{"compound": "TaMoS4", "space_group": "Cm", "system": "-0.75% biaxial strain in the (100) plane", "method": "LDA", "volume [A^3/atom]": 16.9}
{"compound": "AlB2-type ZrB2", "method": "PET-OMat-S (machine-learned potential)", "remark": "without LO-TO splitting", "ω_max(Γ) [cm-1]": 748}
{"compound": "rhombohedral TiBaO3", "system": "[0001], [11-20] shear strain component = +3%", "method": "PBE", "elastic strain energy [meV per atom]": 1.212, "shearing stress [GPa]": 0.930}
{"compound": "Si4GeC3", "space_group": "No. 215", "system": "uniaxial [111] strain of +0.5%", "method": "SevenNet-l3i5 (machine-learned potential)", "volume [A^3/atom]": 12.9}
{"compound": "ordered PbS0.25Se0.75", "space_group": "No. 25", "method": "r2SCAN", "volume [A^3/atom]": 28.6}
{"compound": "alpha-AlNaO2", "system": "uniaxial [1-100] strain of +1%", "method": "PBEsol", "conduction-band effective mass [m₀]": 0.39}
{"compound": "FeB-type HfSi", "space_group": "No. 62", "system": "+1.5% biaxial strain parallel to (001), zero out-of-plane strain", "method": "PBE", "density of electronic states g(E) within roughly 0.2 eV on either side of the Fermi level [states/eV per atom]": 0.225}
{"compound": "cubic perovskite PbCsCl3", "system": "+0.8% biaxial strain parallel to (001)", "method": "SevenNet-0 (machine-learned potential)", "softest optical mode frequency at q = 0 (negative if unstable) [cm-1]": 17.99}
{"compound": "ordered In0.5Ga0.5S", "space_group": "No. 187", "method": "PBE+D3(BJ)", "lattice constant a [Å]": 3.727, "lattice parameter c [Å]": 15.84, "density [g cm⁻³]": 4.333, "avg. NN distance rNN [Å]": 2.441, "min. In–1NN distance [Å]": 2.500, "longest In bond length in the first coordination shell [Å]": 2.787}
{"compound": "Nb5C6 (niobium carbide)", "space_group": "No. 193", "method": "PBEsol", "remark": "doubtful: it includes the strain energy of another functional's geometry", "formation energy from the elements [eV per atom]": -0.11}
{"compound": "intermetallic NbMoNi6", "space_group": "No. 187", "method": "r2SCAN", "remark": "doubtful: it includes the strain energy of another functional's geometry", "formation energy from the elements [eV per atom]": -0.13}
{"compound": "W4VN5 (tungsten vanadium nitride)", "space_group": "No. 87", "system": "3 GPa", "method": "PBE", "remark": "doubtful", "magnetic moment per atom [Bohr magnetons per atom]": 0.22}
{"compound": "2H-WSSe", "system": "-1% biaxial strain parallel to (0001)", "method": "r2SCAN", "calculated direct band gap [eV]": 1.910, "lab value": "WSSe (alloy, P63/mmc): optical gap 1.77 eV (1 layer, micro-photoluminescence peak)"}
{"compound": "ordered Sn0.125Si0.375Ge0.5", "space_group": "No. 215", "system": "+2% biaxial strain parallel to (001)", "method": "GFN1-xTB (tight binding)", "remark": "doubtful: the gap is so narrow that the bands may be crossed or inverted", "calculated direct band gap [eV]": 0.127}
{"compound": "Ga5Al2N7 (gallium aluminum nitride)", "space_group": "No. 166", "method": "PET-MAD-S 1.6 (machine-learned potential)", "volume [A^3/atom]": 9.1}
{"compound": "Co2BaSbAsO8", "space_group": "No. 146", "method": "revPBE", "maximum spin magnetic moment on a single atom [Bohr magnetons]": 2.595}
{"compound": "ordered CdS0.5Se0.5", "space_group": "No. 166", "method": "PET-MAD-S 1.6 (machine-learned potential)", "isotropic shear modulus μ (Hill approximation) [GPa]": 32.77, "isotropic Young's modulus in the Voigt–Reuss–Hill (VRH) scheme [GPa]": 85.48, "second-order elastic constant C11 [GPa]": 115.4, "second-order elastic constant C12 [GPa]": 51.26, "second-order elastic constant C13 [GPa]": 51.58, "second-order elastic constant C33 [GPa]": 115.5}
{"compound": "Cu", "space_group": "No. 225", "method": "AM05", "remark": "doubtful: it includes the strain energy of another functional's geometry", "energy difference ΔE with respect to the P63/mmc phase [meV per atom]": -2.59}
{"compound": "ordered Cd0.2Zn0.8S", "space_group": "No. 160", "method": "PET-OMAD-S (machine-learned potential)", "B0 [GPa]": 71}
{"compound": "anatase TiO2", "system": "-2% biaxial strain parallel to (001)", "method": "r2SCAN+D3(BJ)", "volume [A^3/atom]": 11.2, "lab value": "unstrained TiO2 (I41/amd): volume 11.35 Å³/atom (298 K, diffraction)"}
{"compound": "Sc2AlN3 (scandium aluminum nitride)", "space_group": "No. 12", "method": "r2SCAN", "mh* (harmonic average over directions) [m₀]": 0.354}
{"compound": "intermetallic PtFe", "space_group": "No. 166", "method": "PBE", "magnetic moment per atom [Bohr magnetons per atom]": 1.57, "lab value": "PtFe (L1_0, P4/mmm): saturation moment per atom 1.7 μB (approximate value, magnetometry)"}
{"compound": "GeSi2", "space_group": "Imm2", "system": "+0.8% biaxial strain in the (001) plane", "method": "Tersoff (force field)", "remark": "without LO-TO splitting", "ω_max(Γ) [cm-1]": 508}
{"compound": "MnNiP (manganese nickel phosphide)", "space_group": "No. 62", "method": "LDA", "magnetic moment per atom [Bohr magnetons per atom]": 0.62}
{"compound": "C11b MoSi2", "method": "PBEsol", "density of electronic states g(E) within roughly 0.2 eV on either side of the Fermi level [states/eV per atom]": 0.086}
{"compound": "intermetallic NiMn", "space_group": "No. 38", "system": "15 GPa", "method": "rev-vdW-DF2", "magnetic moment per atom [Bohr magnetons per atom]": 0.00}
{"compound": "SnSi2O6", "space_group": "No. 5", "system": "-1.6% biaxial strain parallel to (001)", "method": "PBE0@PBE", "calculated direct band gap [eV]": 6.222}
{"compound": "TlAuSeTe", "space_group": "No. 156", "system": "2 GPa", "method": "PBE", "average electron speed at the Fermi level [10⁵ m/s]": 2.670}
{"compound": "ScBiMn2O6 (scandium bismuth manganese oxide)", "space_group": "No. 146", "system": "uniaxial [0001] strain of +3.6%", "method": "PBEsol", "mean transverse normal strain [%]": -0.861}
{"compound": "calcite LuBO3", "space_group": "R-3c", "method": "HSE06@PBE", "calculated band-gap energy [eV]": 7.17}
{"compound": "NaCuTe (sodium copper telluride)", "space_group": "No. 129", "method": "PBEsol", "mh* (harmonic average over directions) [m₀]": 0.215}
{"compound": "CrOBr", "system": "sheet, -3% biaxial strain in its plane", "method": "PBEsol", "mh* (harmonic average over directions) [m₀]": 0.516, "maximum spin magnetic moment on a single atom [Bohr magnetons]": 2.331, "elastic strain energy [meV per atom]": 22.44, "average in-plane stress (tensile positive) [N/m]": -6.119}